Simulation summary

## Hf2Ge [I4/mcm, No. 140]
DFT-PBEsol results
ab-plane electron-phonon resistivity at room temperature: 34.00 μΩ cm
c-axis ρe-ph at room temperature: 12.72 μΩ cm
total EPC strength λ: 0.258
average distance an electron travels between collisions at room temperature: 9.062 nm
observed: resistivity = 40 μΩ cm (polycrystal, 293 K, four-probe)

## Fe2P-type Pd2Si
DFT-PBEsol results
density of electronic states g(E) within roughly 0.2 eV on either side of the Fermi level: 0.199 states/eV per atom

## TaZrMo4 [F-43m, No. 216]
hybrid DFT (HSE06) results
formation enthalpy: -0.06 eV/atom

## Bi2In2STe5 [R3m]
r2SCAN+rVV10 results
crystal density: 6.902 g/cc
mean nearest-neighbor separation: 2.938 Å
lattice parameter along the a axis: 4.269 Å
c: 60.27 Å
mean In-site bond distance (CN = 6): 3.005 Å

## Al2S2Se [C2/m, No. 12]
HLE17 results
hole effective mass (harmonic mean over directions): 0.779 m_e

## Sr2Ag [Pnnm, No. 58], P = 1 GPa
LDA (VWN) results
density of electronic states g(E) within roughly 0.2 eV on either side of the Fermi level: 0.677 states/eV per atom

## Li4BaP2 [R-3m, No. 166]
DFT (r2SCAN) results
CBM effective mass: 0.46 m_e

## CaZrGe2O7 [C2, No. 5]
DFT-PBEsol results
formation enthalpy: -2.52 eV/atom

## Cd4Hg2STe5 [P3m1], +2% biaxial strain in the (0001) plane
DFT (r2SCAN) results
calculated energy gap: 0.18 eV

## In3GaAs3Bi [R3m, No. 160]
hybrid DFT (HSE06) results
calculated energy gap: 0.00 eV

## BeO [Pm-3n]
DFT (r2SCAN) results
bulk modulus B: 177 GPa
observed: BeO (bromellite, P63mc): bulk modulus = 210 GPa

## TiCrRu5Ir [Amm2, No. 38], P = 12 GPa
DFT (r2SCAN) results
lattice parameter along the a axis: 3.726 Å
b-axis lattice constant: 7.520 Å
c: 7.500 Å
crystal density: 12.60 g/cc
mean nearest-neighbor separation: 2.577 Å
d_min(Cr–first shell): 2.546 Å

## BaSrMg2 [P4/mmm]
PET-OMAD-S (machine-learned potential) results
isotropic aggregate VS: 1.847 km/s
ΘD (elastic): 183.2 K

## Ba2AuIn3 [Cm], +1.5% biaxial strain in the (001) plane
hybrid DFT (HSE06) results
density of electronic states g(E) within roughly 0.2 eV on either side of the Fermi level: 0.553 states/eV per atom
strain energy Es: 3.065 meV atom⁻¹
mean biaxial stress (tension positive): 1.037 GPa

## In2C3 [C2/m, No. 12]
optPBE-vdW results
min. optical phonon freq. at Γ (imag. as negative): -60.46 cm^-1

## L12 HfPt3
PET-OMat-S (machine-learned potential) results
V/N: 16.4 A^3/atom
observed: HfPt3 (P63/mmc): volume = 15.83 Å³/atom (diffraction)

## C4S6 [P21/c, No. 14]
DFT (LDA) results
V/N: 16.9 A^3/atom
observed: volume = 19.03 Å³/atom (293 K, diffraction)

## Sn3S2Se4 [P3m1, No. 156]
rVV10 results
remark: without LO-TO splitting
highest-frequency Γ mode without LO–TO splitting: 290 cm^-1

## GaAlB2P4 [Amm2, No. 38]
DFT (r2SCAN) results
remark: doubtful
CBM effective mass: 0.37 m_e

## Ta5Rh [P4/mmm], +1% biaxial strain in the (001) plane
r2SCAN+SOC results
V/N: 17.4 A^3/atom

## MgGa2Te3Se [P1, No. 1]
DFT (r2SCAN) results
calculated energy gap: 2.00 eV

## MoTi3C4 [I4/mmm, No. 139]
DFT (LDA) results
formation enthalpy: -0.76 eV/atom

## θ-Al2O3 [C2/m], -1.5% uniaxial strain along [010]
DFT (r2SCAN) results
lattice parameter along the a axis: 11.88 Å
b-axis lattice constant: 2.866 Å
c: 5.618 Å
crystal density: 3.647 g/cc
mean nearest-neighbor separation: 1.781 Å
d_min(Al–first shell): 1.748 Å
observed: Al2O3 (C2/m): a = 11.795, b = 2.91, c = 5.621 Å (powder, diffraction structure refinement, on the paper's own axes); unstrained Al2O3 (θ, monoclinic, C2/m): density = 3.56 g/cm³

## In4TeSe2S [Cm], -1.5% biaxial strain in the (100) plane
r2SCAN+D3(BJ) results
remark: without LO-TO splitting
highest-frequency Γ mode without LO–TO splitting: 278 cm^-1